compound & symmetry & system & functional & remark & result & measured \\
\hline
Zn$_5$MgSiO$_8$ & Immm & - & PBEsol & - & onset of strong absorption (10 per μm) 3.794 eV; reflectance at 589 nm 13.26 %; refractive index at 589 nm 2.146; extinction coefficient at 589 nm 0.004; refractive index at 193 nm 2.003; extinction coefficient at 193 nm 0.690 & - \\
Sr$_5$N$_2$Se$_2$ & C2/m & - & HSE06 & - & mean electron effective mass 0.27 m_e & - \\
TaBiSe$_4$ & C2/m & - & MS0 & doubtful: it includes the strain energy of another functional's geometry & formation energy -0.45 eV/atom & - \\
ZnSnPb$_2$Te$_4$ & P4/mmm & at a pressure of 2 GPa & mBEEF & - & calculated band gap 0.00 eV & - \\
B7NP6 & I-4m2 & +1.5% biaxial strain in the (001) plane & HSE06 & - & calculated smallest direct gap 1.359 eV & - \\
MoMnBa$_2$O$_6$ & P4/mmm & - & r2SCAN & - & formation energy -2.66 eV/atom & - \\
HfNb2Pd15Si3 & Cmmm & +1.6% uniaxial strain along [010] & HSE06 & - & density of states within about 0.4 eV of the Fermi level 0.459 states/eV per atom & - \\
C$_{46}$H$_{54}$Si$_2$ & P$\bar{1}$ & - & HSE06+D3(BJ) & doubtful: the cell isn't fully relaxed & volume 9.2 Å³/atom & volume 9.48 Å³/atom (123 K, diffraction) \\
AlGa$_7$Te$_8$ & P3m1 & - & rVV10 & - & formation energy -0.34 eV/atom & - \\
SbGa$_2$NAs$_2$ & Imm2 & - & PBEsol & - & density of states within about 0.2 eV of the Fermi level 0.314 states/eV per atom & - \\
FeGe2 & P42/mnm & - & PBEsol & - & formation energy -0.11 eV/atom & - \\
HgCa$_2$O$_2$I$_2$ & C2/m & using the Ca$_2$HgO$_2$Br$_2$ cell parameters & DD-RSH-CAM & - & calculated band gap 3.94 eV & - \\
WPtS3Te & P3m1 & - & r²SCAN+rVV10 & - & formation energy -0.39 eV/atom & - \\
Ru$_4$ZrMg$_2$Ge & P4/mmm & - & MACE-MPA-0 (machine-learned potential) & - & formation energy -0.27 eV/atom & - \\
AgZrSc$_4$ & P4/mmm & (001) biaxial strain, ε = +0.8% & r2SCAN & - & volume 23.2 Å³/atom & - \\
Ag$_2$Pd$_3$ & P4/mmm & (001) biaxial strain, ε = +2% & HSE06 & - & volume 16.1 Å³/atom & - \\